DFT results

orthorhombic LaTaO4 (Pbca, No. 61), -2.4% isotropic strain within the (001) plane; r²SCAN; volume 13.6 Å³ per atom [measured: unstrained LaTaO4 (Pbca): volume 13.66 Å³/atom (diffraction)]
tetragonal ZrIr2Si2 (I4/mmm, No. 139); RPA@r2SCAN (remark: doubtful: it includes the strain energy of another functional's geometry); formation energy -0.90 eV per atom
orthorhombic PN2F5 (Immm, No. 71); HSE06+D3; calculated band gap 9.21 eV
monoclinic NpSi2 (C2/c, No. 15), +1.5% isotropic strain within the (001) plane; DFT-LDA (remark: doubtful: the result may have an error that comes from the set-up or the analysis); largest spin moment on one atom 3.312 μB
SnInBiTe4, 2D sheet; AM05; calculated smallest direct gap 0.669 eV
trigonal PdCu2Te6 (P-31m, No. 162), (0001) biaxial strain, ε∥ = +1.5%, ε⊥ = 0; GGA-PBEsol; density of states within about 0.2 eV of the Fermi level 0.528 states/eV per atom; energy relative to the unstrained cell 5.130 meV/atom; mean in-plane stress, positive in tension 2.334 GPa
Y2W (I4/mmm), at 4 GPa; HSE; lowest optical phonon at the zone centre (negative if imaginary) 109.5 cm⁻¹
Mn3AuN (P-4m2), -1.5% biaxial strain in the (110) plane; GGA-PBEsol; calculated band gap 0.00 eV